Simulation summary

Compound & Space group & Case & Functional & Remark & Result & measured \\
\hline
ZrTi$_2$N$_3$ (10$\bar{1}$0) & P$\bar{3}$m1 & 8.0 Å film & PBEsol & - & DOS near E$_F$ (about ±0.2 eV) 0.546 states/eV per atom & - \\
WSSe & R3m & nanosheet, 1 layer & SCAN & - & calculated min. direct gap 1.892 eV & WSSe (alloy, P63/mmc): optical gap = 1.77 eV (1 layer, micro-photoluminescence peak) \\
FeAlF$_5$ & Immm & - & SevenNet-l3i5 (machine-learned potential) & - & atomic volume 12.3 Å3/atom & volume = 11.71 Å³/atom (diffraction) \\
GaAl$_2$N$_3$ & P3m1 & V$_{N}^{0}$ center (next to 1 Al and 3 Ga), 24-atom cell & revPBE & doubtful & total magnetic moment per cell 0.097 Bohr magnetons; maximum spin magnetic moment on a single atom 0.019 Bohr magnetons & - \\
L12 Mg$_3$Sn & - & Mg$_{Sn}^{0}$ center, 32-atom cell, Sn-rich & SevenNet-0 (machine-learned potential) & - & E$_{form}$ 0.76 eV & - \\
2H-cadmium iodide & - & nanosheet, 2 layers & HSE06@PBE & - & calculated band gap 3.21 eV & CdI2 (P-3m1): band gap = 3.48 eV (an indirect gap, at 77 K, by optical absorption, on a single crystal) \\
W$_3$MoSe$_3$Te$_5$ & Pm & - & r2SCAN+rVV10 & - & DOS near E$_F$ (about ±0.4 eV) 0.220 states/eV per atom & - \\
wurtzite gallium arsenide (11$\bar{2}$0) & P6$_3$mc & 6.0 Å film & PET-OMat-S (machine-learned potential) & - & surface formation energy 0.52 J/m^2 & GaAs (F-43m): surface energy = 0.76 J/m² ((110) face, fracture surface energy) \\
1T-nickel ditelluride (10$\bar{1}$0) & - & 10.0 Å film & PBEsol & - & work function Φ 4.78 eV & NiTe2 (P-3m1): work function = 4.5 eV (single crystal, (0001) face, 300 K, low-energy cutoff in two-photon photoemission) \\
NaCrSe$_2$ (11$\bar{2}$0) & R$\bar{3}$m & 3.7 Å film & LDA & - & magnetic moment 0.75 μB per atom & - \\
MnGa2S4 & R3m & - & PBE+D3(BJ) & - & a 3.651 angstrom; c-axis length 36.17 angstrom; density ρ 3.849 g/cc; average nearest-neighbor distance 2.317 angstrom; mean interlayer d-spacing 12.06 angstrom & MnGa2S4 (α, C2/c): density = 3.6 g/cm³ (X-ray density) \\
NaCuO$_2$ (sodium cuprate(III)) & C2/m & (010) facet, 4.2 Å film & WC & doubtful: it includes the strain energy of another functional's geometry & surface formation energy 2.12 J/m^2 & - \\